Calculated properties

When ordered W0.75Mo0.25 [P2/m] (-1.5% axial strain in the [100] direction) is calculated with DFT-LDA, the DOS near E_F (about ±0.2 eV) is 0.501 states/eV per atom and the uniaxial stress (+ tensile, − compressive) is -5.747 GPa.
We ran GGA-PBE on Si2CGe [R3m] (+1.6% biaxial strain in the (0001) plane) (remark: doubtful) and found that its E(ε) − E(0) is 2.299 meV per atom and its average in-plane stress (tensile positive) is 2.015 GPa.
When CsIn4Se3 [P4/mmm] is calculated with PET-OMAD-S (machine-learned potential), the elastic constant C11 is 29.92 GPa, the elastic constant C12 is 28.34 GPa, the elastic constant C13 is 9.04 GPa, the elastic constant C33 is 13.39 GPa and the elastic constant C44 is 0.55 GPa.
When the Mn-Pt-Ni compound MnPtNi6 [Fm-3m] is calculated with GGA-PBE, the DOS near E_F (about ±0.2 eV) is 1.138 states/eV per atom and the maximum atom-resolved spin moment is 3.394 μB.
We ran HSE06@PBE on GeSi7C8 [P3m1] (-2.25% uniaxial strain along [0001]) and found that its calculated E_g^dir is 4.315 eV.
We ran GGA-PBEsol on the Pd-Ni-Sn compound PdNiSn2 [Pmc21] and found that its ΔH_f is -0.41 eV/atom.
When PtCo2NiSi4 [Pm] (on the lattice of PtPd2NiSi4) is calculated with GGA-PBEsol, the DOS near E_F (about ±0.2 eV) is 0.361 states/eV per atom.
We ran GGA-PBE on the Ta-Pt-Al compound Ta6PtAl [Pm-3] and found that its DOS near E_F (about ±0.2 eV) is 1.151 states/eV per atom.
We ran PBE+D3(BJ) on the magnesium aluminum nitride Mg3Al2N4 [C2/c] (+3% axial strain in the [001] direction) and found that its E(ε) − E(0) is 3.993 meV per atom and its uniaxial stress (+ tensile, − compressive) is 4.157 GPa.
We ran PET-OMAD-S (machine-learned potential) on delta-WN and found that its bulk modulus K is 360 GPa. As measured, it has a bulk modulus of 383 GPa.
When the manganese tin oxide Mn3Sn2O9 [Cc] is calculated with PBE+U, the ΔH_f is -1.68 eV/atom.
We ran PBE+D3(BJ) on Ti2SiTe6 [C2/m] (+2% biaxial strain in the (001) plane) and found that its mean atomic volume is 26.2 Å3/atom.